Within r2SCAN+rVV10, MnAg2AuS4 in I-42m is found to have a density of states within about 0.2 eV of the Fermi energy of 0.479 states/eV per atom, a near-EF spin polarization of 51.28 % and a largest local spin magnetic moment μ_spin of 3.005 μ_B.

Within r2SCAN+rVV10, the titanium molybdenum tungsten carbide Ti4MoWC4 in #6 ((001) in-plane biaxial strain of +1.5%) is found to have a density of states within about 0.2 eV of the Fermi energy of 0.305 states/eV per atom.

Within TPSS, L12 FePt3 in Pm-3m (-1.5% uniaxial strain along [110]) (remark: not the ground state) is found to have a magnetization M of 1.09 μ_B/atom. Experiment gives unstrained Fe0.25Pt0.75 (alloy, Fm-3m) a saturation moment per atom of 0.94 μB (4.2 K, magnetization).

the yttrium scandium aluminum nitride YScAl2N4 in #99 was studied in MACE-MPA-0 (machine-learned potential), where its average volume per atom equals 11.3 Å3/atom.

intermetallic Ti3Mn2Fe in #123 ((001) in-plane biaxial strain of -1.5%) was studied in LDA (VWN), where its calculated VBM–CBM gap equals 0.00 eV.

intermetallic RuPt in #123 (+1.8% shear, axes [100] and [001]) was studied in optB88-vdW, where its density of states within about 0.2 eV of the Fermi energy equals 1.457 states/eV per atom, its Fermi-surface average of vF equals 4.511 10⁵ m/s, its E_strain equals 2.932 meV atom⁻¹ and its shear stress equals 3.427 GPa.

Within PBEsol, LaAg4In2 in I4/mmm is found to have an incompressibility of 87 GPa.

Rb3GaP2O8 in #12 was studied in r²SCAN (remark: doubtful), where its directionally averaged hole effective mass (harmonic mean) equals 2.252 mₑ.